Calculated properties

Crystal & Space group & Case & experimental value & Functional & Remark & Result \\
\hline
rutile SnO2 & P42/mnm & (110) surface, 10.1 Å film & SnO2 (P42/mnm): electron affinity = 4.8 eV & HSE06@PBE & - & EA 6.42 eV \\
delafossite PdCoO$_{2}$ (11$\bar{2}$0) & R$\bar{3}$m & 5.6-Å-thick slab & PdCoO2 (R-3m): work function = 7.8 eV (single crystal, (0001) face, scanning tunnelling microscopy) & PBE & - & WF 4.58 eV \\
rhombohedral WS$_{2}$ & - & ultrathin sheet, layer count 2 & - & r2SCAN+D3(BJ) & doubtful & EA 3.98 eV \\
NbWS3Se & P1 & - & - & rVV10 & - & DOS within ~0.4 eV of E$_{F}$ 0.498 states/eV per atom \\
ZrTiN2 & P4/mmm & (110) surface, 8.9 Å film & - & PET-OMat-S (machine-learned potential) & - & surface formation energy 1.04 J/m² \\
orthorhombic Ge$_{2}$SSe & Pmc2$_{1}$ & ultrathin sheet, layer count 2 & - & HSE06@PBE & doubtful & EA 3.20 eV \\
tetragonal HfSiO$_{4}$ (110) & I4$_{1}$/amd & 9.4-Å-thick slab & - & LDA & - & ionisation energy 8.13 eV \\
GaSb (gallium antimonide) & - & neutral vacancy on the gallium sublattice (V$_{\mathrm{Ga}}$), 32-atom host supercell & - & PBEsol & doubtful & net spin magnetisation per cell 0.010 μB; largest local spin magnetic moment μ$_{spin}$ 0.000 μB \\